{"formula": "cubic perovskite cesium lead tribromide", "expt.": "volume = 40.45 Å³/atom (diffraction)", "xc": "CHGNet 0.3.0 (machine-learned potential)", "mean atomic volume [Å3/atom]": 43.8}
{"formula": "orthorhombic AgCu2Br3", "sg": "Cmcm", "xc": "MACE-MPA-0 (machine-learned potential)", "softest optical mode frequency at q = 0 (negative if unstable) [cm^-1]": -28.93}
{"formula": "cubic PtSe", "sg": "Fm-3m", "xc": "PET-OMAD-S (machine-learned potential)", "mean atomic volume [Å3/atom]": 17.7}
{"formula": "hexagonal TlNiO2", "sg": "P6_3/mmc", "xc": "PBE+U", "heat of formation [eV atom⁻¹]": -0.79}
{"formula": "orthorhombic ordered Mg0.5Zn0.5O", "sg": "Pmn2_1", "case": "ε_[001] = -1.6%, uniaxial", "xc": "DFT-PBE", "cell length a [Å]": 3.315, "b-axis length [Å]": 11.44, "c-axis length [Å]": 5.144, "density [g cm⁻³]": 4.145, "average nearest-neighbor distance [Å]": 1.989, "shortest center-to-vertex distance in the O coordination polyhedron [Å]": 1.979}
{"formula": "orthorhombic LiAlNbP3", "sg": "Ama2", "xc": "DFT (LDA)", "calculated electronic band gap [eV]": 0.00}
{"formula": "CaAu2Se4", "sg": "I41/a", "xc": "MACE-MPA-0 (machine-learned potential)", "heat of formation [eV atom⁻¹]": -0.56}
{"formula": "tetragonal AlSr2VO6", "sg": "P4/mmm", "xc": "PET-MAD-S 1.6 (machine-learned potential)", "elastic stiffness coefficient c44 [GPa]": 141.5, "polycrystalline Poisson's ratio ν (Hill average)": 0.220, "polycrystalline longitudinal sound velocity [km s⁻¹]": 8.093, "transverse sound velocity v_t of the polycrystalline aggregate [km s⁻¹]": 4.848, "Debye temperature from elastic constants [K]": 718.0}
{"formula": "orthorhombic Cd3Mg4O7", "sg": "Imm2", "case": "uniaxial [010] strain of +1%, laterally clamped", "xc": "DFT (LDA)", "hole effective mass (harmonic mean over directions) [m_0]": 1.317, "E_strain [meV atom⁻¹]": 0.774, "σ (uniaxial, tension positive) [GPa]": 1.837}
{"formula": "orthorhombic ordered Al0.5Ga0.5P0.5As0.5", "sg": "Pmc2_1", "case": "under 0.5 GPa pressure", "xc": "DFT-PBEsol", "cell length a [Å]": 3.914, "b-axis length [Å]": 6.775, "c-axis length [Å]": 6.445, "density [g cm⁻³]": 3.936, "average nearest-neighbor distance [Å]": 2.382, "shortest center-to-vertex distance in the As coordination polyhedron [Å]": 2.434}
{"formula": "hexagonal WSSe", "sg": "P-6m2", "case": "(0001) plane strained biaxially by -1%", "xc": "SCAN", "remark": "doubtful", "hole effective mass (harmonic mean over directions) [m_0]": 0.736}
{"formula": "TiNbO4", "sg": "Cmmm", "case": "+3% biaxial strain in the (001) plane", "xc": "DFT-PBEsol", "longest Nb bond length in the first coordination shell [Å]": 2.061, "lattice strain Δd/d_0 of the (001) planes [%]": -2.290}
{"formula": "elpasolite cesium sodium scandium chloride", "xc": "DFT-PBE", "remark": "doubtful", "average electron effective mass [m_0]": 3.47}
{"formula": "orthorhombic ordered GaTe0.5S0.5", "sg": "Ima2", "xc": "DFT-PBE", "heat of formation [eV atom⁻¹]": -0.33}
{"formula": "hexagonal tantalum phosphide", "sg": "P-6m2", "case": "in the MoP lattice", "expt.": "unstrained TaP (I41md): bulk modulus = 225 GPa (synchrotron XRD in a diamond anvil cell)", "xc": "PET-OMat-S (machine-learned potential)", "B_0 [GPa]": 295}
{"formula": "rhombohedral Mg2TiGeO6", "sg": "R3", "case": "ε_[0001] = +0.5%, uniaxial", "xc": "MACE-MPA-0+D3(BJ) (machine-learned potential)", "E_strain [meV atom⁻¹]": 0.189, "σ (uniaxial, tension positive) [GPa]": 1.178}